Relaxed structures from a DFT study of Mn on Si's site in Si (Fd-3m)

They can include metastable forms and reference structures, such as a clean host or a free molecule. Learned potentials proposed many of the starting structures, and made any amorphous part.

A periodic cell (MnSi53, charge -2, net moment 3 μB), relaxed in HSE06 with forces of up to 0.10 eV/Å left:
54
Lattice="8.1665 -8.1665 0 8.1665 0 8.1665 0 -8.1665 8.1665" pbc="T T T"
Si 4.763 -3.403 2.011
Si 7.506 -6.144 2.148
Si 2.028 -0.655 2.149
Si 8.839 -10.213 3.432
Si 6.115 -7.495 3.433
Si 3.402 -4.764 3.395
Si 4.758 -6.131 4.748
Si 2.034 -3.408 4.748
Si 7.493 -3.398 4.745
Si 4.768 -0.674 4.745
Si 7.48 -8.852 4.783
Si 10.22 -6.113 4.786
Si 8.876 -12.93 6.11
Si 11.575 -10.216 6.12
Si 3.404 -7.458 6.107
Si 8.849 -7.484 6.147
Si 6.118 -4.757 6.12
Si 6.116 -10.216 6.153
Si 2.08 -6.093 7.425
Si 7.441 -0.717 7.413
Si 7.504 -11.588 7.476
Si 10.216 -8.854 7.48
Si 4.746 -8.827 7.477
Si 7.48 -6.115 7.48
Si 12.952 -6.141 7.477
Si 4.763 -3.403 7.488
Si 10.193 -3.379 7.478
Mn 8.838 -15.663 8.807
Si 11.566 -12.934 8.8
Si 14.294 -10.204 8.8
Si 6.171 -12.975 8.859
Si 3.359 -10.16 8.859
Si 8.857 -10.222 8.855
Si 6.115 -7.476 8.856
Si 11.58 -7.492 8.854
Si 8.839 -4.749 8.854
Si 10.224 -11.59 10.191
Si 12.954 -8.855 10.188
Si 7.488 -8.847 10.186
Si 4.744 -6.11 10.19
Si 10.207 -6.124 10.187
Si 7.477 -3.376 10.189
Si 11.581 -15.637 11.601
Si 8.861 -12.923 11.598
Si 14.294 -12.926 11.561
Si 6.125 -10.209 11.559
Si 11.573 -10.206 11.562
Si 8.847 -7.485 11.564
Si 12.932 -11.568 12.92
Si 10.209 -8.845 12.917
Si 7.488 -6.122 12.917
Si 14.286 -15.676 14.267
Si 11.581 -12.918 14.324
Si 8.822 -10.21 14.27

A periodic cell (MnSi53, charge -2, net moment 5 μB), relaxed in HSE06:
54
Lattice="8.1665 -8.1665 0 8.1665 0 8.1665 0 -8.1665 8.1665" pbc="T T T"
Si 4.764 -3.402 2.03
Si 7.441 -6.073 2.059
Si 2.094 -0.725 2.059
Si 8.883 -10.206 3.4
Si 6.126 -7.449 3.399
Si 3.403 -4.763 3.418
Si 7.497 -8.835 4.732
Si 10.203 -6.13 4.734
Si 4.759 -6.149 4.768
Si 2.018 -3.407 4.769
Si 7.508 -3.398 4.767
Si 4.768 -0.658 4.766
Si 8.878 -12.936 6.133
Si 6.134 -10.197 6.111
Si 11.577 -10.216 6.125
Si 3.397 -7.456 6.133
Si 8.849 -7.484 6.125
Si 6.116 -4.756 6.125
Si 7.483 -11.576 7.474
Si 4.756 -8.848 7.476
Si 10.213 -8.85 7.482
Si 2.041 -6.126 7.464
Si 7.483 -6.12 7.482
Si 12.941 -6.12 7.475
Si 4.762 -3.404 7.508
Si 10.213 -3.392 7.474
Si 7.48 -0.685 7.45
Si 11.552 -12.946 8.8
Si 8.849 -10.218 8.848
Si 14.307 -10.193 8.799
Si 6.117 -7.484 8.85
Si 11.578 -7.484 8.847
Si 8.848 -4.753 8.847
Mn 8.838 -15.662 8.901
Si 6.112 -12.916 8.869
Si 3.418 -10.22 8.869
Si 10.213 -11.591 10.199
Si 7.486 -8.849 10.203
Si 12.959 -8.844 10.194
Si 4.74 -6.121 10.197
Si 10.21 -6.121 10.203
Si 7.488 -3.375 10.195
Si 11.572 -15.683 11.568
Si 8.816 -12.927 11.569
Si 14.3 -12.933 11.554
Si 6.125 -10.208 11.582
Si 11.568 -10.198 11.555
Si 8.847 -7.485 11.573
Si 12.933 -11.567 12.913
Si 10.211 -8.847 12.936
Si 7.486 -6.121 12.937
Si 14.294 -15.679 14.294
Si 11.564 -12.937 14.279
Si 8.82 -10.205 14.293

A periodic cell (MnSi53, charge +1, net moment 2 μB), relaxed in DD-RSH-CAM:
54
Lattice="8.1665 -8.1665 0 8.1665 0 8.1665 0 -8.1665 8.1665" pbc="T T T"
Si 4.764 -3.403 2.049
Si 7.362 -5.994 2.156
Si 2.171 -0.805 2.156
Si 8.826 -10.235 3.422
Si 6.098 -7.503 3.423
Si 3.396 -4.769 3.409
Si 7.493 -8.838 4.76
Si 4.752 -6.125 4.774
Si 10.206 -6.13 4.762
Si 2.043 -3.413 4.774
Si 7.484 -3.393 4.771
Si 4.774 -0.68 4.772
Si 8.818 -12.932 6.115
Si 6.128 -10.203 6.114
Si 11.573 -10.21 6.13
Si 3.4 -7.511 6.117
Si 8.848 -7.484 6.128
Si 6.122 -4.762 6.129
Si 2.12 -6.043 7.395
Si 7.402 -0.766 7.383
Si 7.489 -11.553 7.473
Si 4.778 -8.842 7.473
Si 10.21 -8.845 7.475
Si 7.487 -6.122 7.476
Si 12.919 -6.126 7.474
Si 4.763 -3.404 7.487
Si 10.209 -3.415 7.474
Si 6.105 -12.907 8.811
Si 11.578 -12.922 8.848
Si 3.426 -10.227 8.812
Si 8.847 -10.2 8.841
Si 14.28 -10.217 8.847
Si 6.133 -7.488 8.842
Si 11.563 -7.483 8.842
Si 8.85 -4.768 8.842
Mn 8.836 -15.664 8.938
Si 10.209 -11.56 10.187
Si 7.488 -8.846 10.2
Si 12.927 -8.84 10.188
Si 4.773 -6.126 10.187
Si 10.209 -6.122 10.199
Si 7.49 -3.406 10.187
Si 11.599 -15.629 11.587
Si 8.874 -12.901 11.588
Si 14.289 -12.924 11.555
Si 6.131 -10.201 11.573
Si 11.576 -10.209 11.554
Si 8.849 -7.485 11.559
Si 12.932 -11.566 12.917
Si 10.213 -8.847 12.9
Si 7.485 -6.122 12.9
Si 14.292 -15.623 14.279
Si 11.569 -12.931 14.281
Si 8.88 -10.208 14.278

A periodic cell (MnSi53, net moment 3 μB), relaxed in DD-RSH-CAM:
54
Lattice="8.1665 -8.1665 0 8.1665 0 8.1665 0 -8.1665 8.1665" pbc="T T T"
Si 4.766 -3.4 2.027
Si 7.37 -6.024 2.139
Si 2.145 -0.794 2.139
Si 8.832 -10.231 3.408
Si 6.099 -7.499 3.41
Si 3.406 -4.76 3.403
Si 7.493 -8.839 4.748
Si 10.203 -6.13 4.748
Si 4.758 -6.133 4.76
Si 2.032 -3.409 4.761
Si 7.496 -3.394 4.761
Si 4.77 -0.669 4.76
Si 8.873 -12.931 6.131
Si 6.132 -10.2 6.116
Si 11.573 -10.211 6.114
Si 3.405 -7.457 6.129
Si 8.847 -7.485 6.123
Si 6.122 -4.759 6.114
Si 7.503 -11.559 7.465
Si 4.774 -8.828 7.464
Si 10.212 -8.849 7.469
Si 2.121 -6.051 7.457
Si 7.484 -6.12 7.47
Si 12.921 -6.136 7.469
Si 4.763 -3.403 7.479
Si 10.198 -3.412 7.468
Si 7.393 -0.769 7.456
Si 6.114 -12.915 8.803
Si 11.592 -12.908 8.83
Si 3.418 -10.217 8.803
Si 8.848 -10.199 8.846
Si 14.261 -10.237 8.843
Si 6.135 -7.486 8.846
Si 11.559 -7.484 8.846
Si 8.848 -4.772 8.846
Mn 8.846 -15.651 8.873
Si 10.22 -11.559 10.187
Si 12.919 -8.852 10.192
Si 7.491 -8.843 10.208
Si 4.774 -6.113 10.186
Si 10.207 -6.125 10.21
Si 7.479 -3.413 10.192
Si 11.59 -15.634 11.566
Si 8.866 -12.912 11.566
Si 14.298 -12.938 11.576
Si 6.126 -10.206 11.569
Si 11.563 -10.201 11.576
Si 8.848 -7.485 11.582
Si 12.931 -11.568 12.923
Si 10.212 -8.836 12.942
Si 7.496 -6.123 12.942
Si 14.295 -15.661 14.295
Si 11.563 -12.937 14.282
Si 8.841 -10.201 14.297

A periodic cell (MnSi53, charge -1, net moment 4 μB), relaxed in DD-RSH-CAM:
54
Lattice="8.1665 -8.1665 0 8.1665 0 8.1665 0 -8.1665 8.1665" pbc="T T T"
Si 4.763 -3.403 2.018
Si 7.429 -6.064 2.165
Si 2.105 -0.733 2.166
Si 8.844 -10.224 3.425
Si 6.105 -7.489 3.426
Si 3.404 -4.762 3.403
Si 7.485 -8.847 4.765
Si 4.753 -6.14 4.764
Si 10.215 -6.119 4.768
Si 2.026 -3.414 4.764
Si 7.501 -3.393 4.762
Si 4.773 -0.665 4.761
Si 8.875 -12.938 6.117
Si 6.124 -10.209 6.133
Si 11.576 -10.216 6.117
Si 3.396 -7.458 6.116
Si 8.849 -7.484 6.129
Si 6.116 -4.757 6.117
Si 2.073 -6.097 7.438
Si 7.444 -0.718 7.422
Si 7.5 -11.58 7.47
Si 10.214 -8.851 7.477
Si 4.753 -8.832 7.469
Si 7.482 -6.118 7.477
Si 12.945 -6.136 7.47
Si 4.762 -3.404 7.497
Si 10.197 -3.386 7.471
Si 6.145 -12.948 8.839
Si 11.564 -12.937 8.798
Si 3.387 -10.186 8.84
Si 8.85 -10.213 8.846
Si 14.294 -10.203 8.797
Si 6.121 -7.484 8.846
Si 11.575 -7.485 8.845
Si 8.847 -4.756 8.845
Mn 8.834 -15.666 8.881
Si 10.218 -11.584 10.185
Si 7.487 -8.847 10.198
Si 12.95 -8.85 10.184
Si 4.75 -6.115 10.186
Si 10.209 -6.122 10.197
Si 7.482 -3.381 10.184
Si 11.592 -15.643 11.593
Si 8.857 -12.91 11.592
Si 14.297 -12.928 11.551
Si 6.123 -10.21 11.567
Si 11.57 -10.203 11.551
Si 8.848 -7.485 11.568
Si 12.933 -11.566 12.915
Si 10.213 -8.847 12.923
Si 7.485 -6.119 12.924
Si 14.294 -15.676 14.275
Si 11.575 -12.923 14.302
Si 8.823 -10.203 14.276

A periodic cell (MnSi53, charge +3, net moment 4 μB), relaxed in DD-RSH-CAM:
54
Lattice="8.1665 -8.1665 0 8.1665 0 8.1665 0 -8.1665 8.1665" pbc="T T T"
Si 4.76 -3.398 2.086
Si 7.222 -5.856 2.309
Si 2.27 -0.906 2.257
Si 8.79 -10.244 3.419
Si 6.085 -7.539 3.428
Si 3.38 -4.78 3.391
Si 7.496 -8.84 4.782
Si 4.736 -6.104 4.778
Si 10.208 -6.134 4.784
Si 2.065 -3.417 4.776
Si 7.452 -3.385 4.768
Si 4.781 -0.706 4.773
Si 8.802 -12.934 6.111
Si 6.124 -10.212 6.113
Si 11.571 -10.207 6.127
Si 3.396 -7.534 6.113
Si 8.849 -7.486 6.129
Si 6.122 -4.767 6.124
Si 7.338 -0.839 7.32
Si 2.154 -6.017 7.367
Si 7.506 -11.535 7.474
Si 4.797 -8.834 7.471
Si 10.213 -8.845 7.468
Si 7.489 -6.123 7.465
Si 12.902 -6.138 7.48
Si 4.762 -3.407 7.472
Si 10.203 -3.437 7.474
Si 6.102 -12.897 8.772
Si 3.432 -10.231 8.766
Si 8.858 -10.191 8.837
Si 6.144 -7.481 8.832
Si 11.555 -7.491 8.839
Si 8.844 -4.779 8.834
Si 11.583 -12.924 8.855
Si 14.275 -10.228 8.862
Mn 8.799 -15.64 8.996
Si 10.224 -11.539 10.174
Si 7.5 -8.835 10.181
Si 12.908 -8.848 10.18
Si 4.798 -6.117 10.177
Si 10.203 -6.129 10.185
Si 7.486 -3.43 10.18
Si 6.147 -10.179 11.549
Si 8.852 -7.486 11.545
Si 11.611 -15.588 11.579
Si 8.921 -12.891 11.581
Si 14.288 -12.922 11.564
Si 11.586 -10.219 11.567
Si 12.938 -11.571 12.923
Si 10.216 -8.84 12.88
Si 7.499 -6.123 12.882
Si 14.298 -15.591 14.269
Si 11.58 -12.927 14.28
Si 8.915 -10.208 14.265

A periodic cell (MnSi53, charge -3, net moment 2 μB), relaxed in DD-RSH-CAM:
54
Lattice="8.1665 -8.1665 0 8.1665 0 8.1665 0 -8.1665 8.1665" pbc="T T T"
Si 4.764 -3.403 2.014
Si 7.449 -6.099 2.155
Si 2.091 -0.705 2.167
Si 8.841 -10.218 3.426
Si 6.106 -7.492 3.43
Si 3.398 -4.768 3.399
Si 7.496 -3.399 4.75
Si 7.486 -8.85 4.772
Si 4.758 -6.138 4.753
Si 10.215 -6.116 4.774
Si 2.032 -3.405 4.752
Si 4.774 -0.669 4.753
Si 8.877 -12.929 6.109
Si 6.12 -10.211 6.15
Si 11.572 -10.211 6.12
Si 3.405 -7.455 6.11
Si 8.847 -7.484 6.146
Si 6.12 -4.763 6.121
Si 2.106 -6.068 7.414
Si 7.418 -0.736 7.411
Si 7.504 -11.58 7.475
Si 10.218 -8.853 7.48
Si 4.754 -8.828 7.479
Si 7.481 -6.116 7.481
Si 12.946 -6.139 7.477
Si 4.764 -3.404 7.486
Si 10.191 -3.386 7.478
Mn 8.85 -15.663 8.811
Si 6.15 -12.954 8.844
Si 11.574 -12.928 8.809
Si 3.376 -10.181 8.845
Si 14.285 -10.21 8.808
Si 8.857 -10.219 8.852
Si 6.116 -7.477 8.853
Si 11.575 -7.492 8.851
Si 8.836 -4.753 8.853
Si 10.223 -11.586 10.191
Si 12.947 -8.855 10.189
Si 7.491 -8.847 10.179
Si 4.752 -6.11 10.192
Si 10.206 -6.126 10.181
Si 7.478 -3.38 10.19
Si 11.591 -15.64 11.603
Si 8.856 -12.92 11.591
Si 14.295 -12.929 11.566
Si 6.127 -10.204 11.564
Si 11.567 -10.203 11.566
Si 8.845 -7.486 11.565
Si 12.932 -11.568 12.917
Si 10.206 -8.84 12.924
Si 7.492 -6.127 12.924
Si 14.285 -15.679 14.272
Si 11.573 -12.922 14.32
Si 8.816 -10.209 14.273

A periodic cell (MnSi53, charge -3, net moment 4 μB), relaxed in DD-RSH-CAM:
54
Lattice="8.1665 -8.1665 0 8.1665 0 8.1665 0 -8.1665 8.1665" pbc="T T T"
Si 4.765 -3.403 2.025
Si 7.432 -6.064 2.085
Si 2.107 -0.736 2.088
Si 8.878 -10.212 3.41
Si 6.12 -7.455 3.408
Si 3.398 -4.767 3.414
Si 7.495 -8.837 4.733
Si 10.205 -6.127 4.736
Si 4.755 -6.147 4.76
Si 2.018 -3.41 4.762
Si 7.508 -3.396 4.76
Si 4.771 -0.658 4.759
Si 8.881 -12.931 6.13
Si 6.132 -10.199 6.119
Si 11.578 -10.216 6.128
Si 3.402 -7.453 6.129
Si 8.849 -7.483 6.13
Si 6.115 -4.756 6.127
Si 2.073 -6.095 7.441
Si 7.449 -0.715 7.428
Si 7.489 -11.577 7.472
Si 4.756 -8.842 7.474
Si 10.211 -8.85 7.473
Si 7.484 -6.119 7.473
Si 12.941 -6.128 7.473
Si 4.762 -3.403 7.499
Si 10.206 -3.391 7.472
Si 11.564 -12.935 8.811
Si 14.296 -10.203 8.809
Mn 8.842 -15.663 8.884
Si 6.113 -12.918 8.871
Si 3.417 -10.22 8.872
Si 8.853 -10.215 8.854
Si 6.12 -7.478 8.855
Si 11.575 -7.49 8.853
Si 8.843 -4.755 8.853
Si 10.214 -11.589 10.194
Si 7.489 -8.844 10.193
Si 12.954 -8.846 10.19
Si 4.744 -6.119 10.193
Si 10.205 -6.126 10.194
Si 7.485 -3.377 10.191
Si 11.579 -15.677 11.58
Si 8.821 -12.921 11.579
Si 14.299 -12.932 11.562
Si 6.13 -10.204 11.58
Si 11.567 -10.199 11.562
Si 8.846 -7.486 11.579
Si 12.932 -11.567 12.909
Si 10.209 -8.846 12.931
Si 7.486 -6.122 12.932
Si 14.289 -15.682 14.291
Si 11.566 -12.934 14.289
Si 8.816 -10.21 14.291

A periodic cell (MnSi53, charge +3, net moment 2 μB), relaxed in DD-RSH-CAM:
54
Lattice="8.1665 -8.1665 0 8.1665 0 8.1665 0 -8.1665 8.1665" pbc="T T T"
Si 4.765 -3.401 2.079
Si 7.279 -5.912 2.211
Si 2.251 -0.89 2.212
Si 8.819 -10.25 3.419
Si 6.085 -7.508 3.418
Si 3.388 -4.778 3.396
Si 7.496 -8.835 4.762
Si 4.744 -6.114 4.791
Si 10.201 -6.134 4.761
Si 2.052 -3.423 4.793
Si 7.477 -3.382 4.788
Si 4.783 -0.689 4.787
Si 8.812 -12.938 6.112
Si 6.127 -10.204 6.086
Si 11.567 -10.204 6.125
Si 3.396 -7.514 6.113
Si 8.848 -7.484 6.111
Si 6.128 -4.766 6.124
Si 2.106 -6.058 7.407
Si 7.419 -0.75 7.401
Si 7.492 -11.537 7.467
Si 4.792 -8.839 7.468
Si 10.205 -8.839 7.487
Si 7.493 -6.127 7.487
Si 12.906 -6.128 7.469
Si 4.764 -3.403 7.487
Si 10.206 -3.43 7.468
Si 6.091 -12.891 8.766
Si 11.575 -12.924 8.825
Si 3.441 -10.243 8.766
Si 8.846 -10.198 8.827
Si 14.285 -10.214 8.826
Si 6.134 -7.488 8.827
Si 11.564 -7.481 8.828
Si 8.851 -4.769 8.829
Mn 8.838 -15.662 9.035
Si 10.212 -11.558 10.188
Si 7.492 -8.841 10.206
Si 12.927 -8.843 10.19
Si 4.772 -6.124 10.188
Si 10.206 -6.127 10.205
Si 7.486 -3.409 10.19
Si 14.288 -12.927 11.54
Si 11.575 -10.208 11.539
Si 8.848 -7.484 11.547
Si 11.609 -15.625 11.581
Si 8.88 -12.888 11.582
Si 6.141 -10.191 11.561
Si 12.931 -11.568 12.917
Si 10.213 -8.847 12.908
Si 7.482 -6.123 12.908
Si 14.297 -15.622 14.278
Si 11.568 -12.933 14.255
Si 8.883 -10.202 14.277

A periodic cell (MnSi53, charge -2, net moment 3 μB), relaxed in DD-RSH-CAM with forces of up to 0.11 eV/Å left:
54
Lattice="8.1665 -8.1665 0 8.1665 0 8.1665 0 -8.1665 8.1665" pbc="T T T"
Si 4.763 -3.403 2.02
Si 7.45 -6.087 2.162
Si 2.083 -0.711 2.163
Si 8.841 -10.223 3.429
Si 6.106 -7.493 3.43
Si 3.398 -4.768 3.397
Si 7.486 -8.847 4.77
Si 4.755 -6.135 4.755
Si 10.215 -6.118 4.771
Si 2.031 -3.411 4.754
Si 7.497 -3.395 4.751
Si 4.771 -0.67 4.751
Si 8.877 -12.928 6.114
Si 6.121 -10.21 6.141
Si 11.574 -10.213 6.124
Si 3.406 -7.457 6.112
Si 8.85 -7.483 6.142
Si 6.12 -4.758 6.124
Si 2.099 -6.072 7.418
Si 7.422 -0.739 7.404
Si 7.503 -11.579 7.474
Si 10.214 -8.851 7.478
Si 4.754 -8.828 7.475
Si 7.483 -6.118 7.478
Si 12.945 -6.14 7.475
Si 4.763 -3.403 7.488
Si 10.194 -3.388 7.475
Mn 8.838 -15.663 8.815
Si 6.153 -12.956 8.848
Si 11.572 -12.928 8.805
Si 3.377 -10.179 8.849
Si 14.289 -10.21 8.806
Si 8.857 -10.217 8.856
Si 6.119 -7.476 8.857
Si 11.576 -7.492 8.855
Si 8.839 -4.754 8.855
Si 10.225 -11.584 10.189
Si 12.949 -8.856 10.185
Si 7.492 -8.844 10.186
Si 4.749 -6.109 10.187
Si 10.204 -6.127 10.186
Si 7.476 -3.382 10.187
Si 11.591 -15.64 11.598
Si 8.859 -12.912 11.596
Si 14.296 -12.93 11.565
Si 6.129 -10.204 11.561
Si 11.57 -10.203 11.566
Si 8.846 -7.485 11.568
Si 12.932 -11.568 12.916
Si 10.207 -8.844 12.922
Si 7.49 -6.124 12.923
Si 14.284 -15.678 14.272
Si 11.576 -12.924 14.311
Si 8.82 -10.213 14.275

A periodic cell (MnSi53, charge -2, net moment 5 μB), relaxed in DD-RSH-CAM:
54
Lattice="8.1665 -8.1665 0 8.1665 0 8.1665 0 -8.1665 8.1665" pbc="T T T"
Si 4.764 -3.402 2.026
Si 7.423 -6.054 2.081
Si 2.112 -0.744 2.081
Si 8.882 -10.21 3.406
Si 6.123 -7.45 3.404
Si 3.402 -4.764 3.415
Si 7.494 -8.838 4.732
Si 10.206 -6.128 4.735
Si 4.758 -6.149 4.766
Si 2.017 -3.408 4.768
Si 7.509 -3.398 4.766
Si 4.769 -0.657 4.764
Si 8.88 -12.932 6.13
Si 6.133 -10.199 6.114
Si 11.575 -10.214 6.124
Si 3.402 -7.454 6.129
Si 8.849 -7.484 6.121
Si 6.117 -4.758 6.124
Si 2.064 -6.104 7.445
Si 7.457 -0.708 7.431
Si 7.484 -11.579 7.474
Si 4.754 -8.847 7.475
Si 10.211 -8.848 7.481
Si 7.485 -6.121 7.481
Si 12.944 -6.122 7.475
Si 4.762 -3.404 7.504
Si 10.212 -3.389 7.474
Si 11.558 -12.94 8.801
Si 8.849 -10.219 8.848
Si 14.301 -10.199 8.799
Si 6.116 -7.483 8.849
Si 11.579 -7.485 8.847
Si 8.847 -4.752 8.847
Mn 8.838 -15.662 8.899
Si 6.108 -12.912 8.87
Si 3.422 -10.224 8.87
Si 10.213 -11.592 10.199
Si 7.487 -8.848 10.201
Si 12.96 -8.844 10.194
Si 4.74 -6.121 10.198
Si 10.209 -6.122 10.201
Si 7.488 -3.373 10.196
Si 11.575 -15.682 11.573
Si 8.818 -12.924 11.574
Si 14.301 -12.934 11.555
Si 6.125 -10.208 11.58
Si 11.567 -10.197 11.556
Si 8.847 -7.485 11.574
Si 12.933 -11.567 12.912
Si 10.211 -8.846 12.938
Si 7.487 -6.121 12.939
Si 14.289 -15.681 14.29
Si 11.566 -12.934 14.283
Si 8.817 -10.209 14.29

A periodic cell (MnSi53, net moment 3 μB), relaxed in HSE06:
54
Lattice="8.1665 -8.1665 0 8.1665 0 8.1665 0 -8.1665 8.1665" pbc="T T T"
Si 4.764 -3.396 2.039
Si 7.391 -6.061 2.113
Si 2.109 -0.76 2.111
Si 8.835 -10.225 3.413
Si 6.098 -7.501 3.417
Si 3.404 -4.762 3.403
Si 7.49 -8.842 4.756
Si 4.758 -6.126 4.766
Si 10.201 -6.129 4.752
Si 2.042 -3.406 4.764
Si 7.49 -3.389 4.769
Si 4.774 -0.677 4.763
Si 8.873 -12.93 6.131
Si 6.13 -10.204 6.12
Si 11.568 -10.2 6.124
Si 3.402 -7.459 6.131
Si 8.845 -7.483 6.127
Si 6.128 -4.762 6.122
Si 7.502 -11.563 7.468
Si 4.775 -8.83 7.466
Si 10.207 -8.842 7.482
Si 2.101 -6.069 7.478
Si 7.49 -6.118 7.481
Si 12.92 -6.131 7.472
Si 4.767 -3.399 7.472
Si 10.206 -3.412 7.467
Si 7.423 -0.731 7.492
Si 6.115 -12.917 8.809
Si 11.593 -12.905 8.821
Si 3.413 -10.21 8.806
Si 8.848 -10.205 8.849
Si 14.264 -10.23 8.836
Si 6.132 -7.483 8.848
Mn 8.854 -15.635 8.885
Si 11.566 -7.483 8.853
Si 8.847 -4.756 8.85
Si 10.22 -11.567 10.188
Si 12.923 -8.857 10.195
Si 7.495 -8.84 10.203
Si 4.768 -6.114 10.186
Si 10.207 -6.119 10.203
Si 7.475 -3.404 10.198
Si 11.587 -15.637 11.571
Si 8.861 -12.915 11.567
Si 14.294 -12.938 11.577
Si 6.134 -10.201 11.566
Si 11.56 -10.204 11.575
Si 8.852 -7.481 11.576
Si 12.932 -11.566 12.92
Si 10.211 -8.836 12.938
Si 7.497 -6.123 12.939
Si 14.297 -15.655 14.301
Si 11.569 -12.935 14.277
Si 8.847 -10.191 14.309

A periodic cell (MnSi53, charge +1, atomic moments summing to 2.6 μB), relaxed in r2SCAN:
54
Lattice="8.1665 -8.1665 0 8.1665 0 8.1665 0 -8.1665 8.1665" pbc="T T T"
Si 7.423 -6.056 2.09
Si 4.764 -3.403 2.063
Si 2.11 -0.744 2.09
Si 8.827 -10.226 3.412
Si 6.107 -7.5 3.414
Si 3.392 -4.773 3.402
Si 7.493 -8.838 4.763
Si 4.753 -6.114 4.772
Si 10.204 -6.132 4.765
Si 2.052 -3.411 4.772
Si 7.475 -3.392 4.769
Si 4.774 -0.69 4.771
Si 8.823 -12.937 6.12
Si 6.128 -10.204 6.113
Si 11.57 -10.207 6.13
Si 3.395 -7.505 6.121
Si 8.846 -7.484 6.131
Si 6.125 -4.764 6.129
Si 7.472 -0.696 7.449
Si 7.492 -11.552 7.473
Si 4.778 -8.84 7.472
Si 10.209 -8.846 7.478
Si 2.048 -6.116 7.463
Si 7.485 -6.122 7.48
Si 12.916 -6.128 7.476
Si 4.764 -3.403 7.478
Si 10.207 -3.417 7.476
Si 6.11 -12.911 8.806
Si 11.569 -12.931 8.84
Si 3.422 -10.224 8.807
Si 8.847 -10.199 8.842
Si 14.29 -10.207 8.84
Si 6.133 -7.488 8.843
Si 11.563 -7.485 8.843
Si 8.849 -4.769 8.844
Mn 8.835 -15.665 8.937
Si 10.21 -11.56 10.188
Si 7.492 -8.841 10.202
Si 12.928 -8.843 10.19
Si 4.773 -6.123 10.188
Si 10.206 -6.128 10.201
Si 7.487 -3.406 10.189
Si 11.591 -15.63 11.578
Si 8.873 -12.91 11.579
Si 14.282 -12.917 11.557
Si 6.135 -10.196 11.567
Si 11.582 -10.216 11.556
Si 8.849 -7.484 11.567
Si 12.931 -11.566 12.926
Si 10.218 -8.851 12.903
Si 7.481 -6.117 12.902
Si 14.296 -15.625 14.284
Si 11.57 -12.931 14.279
Si 8.878 -10.204 14.283
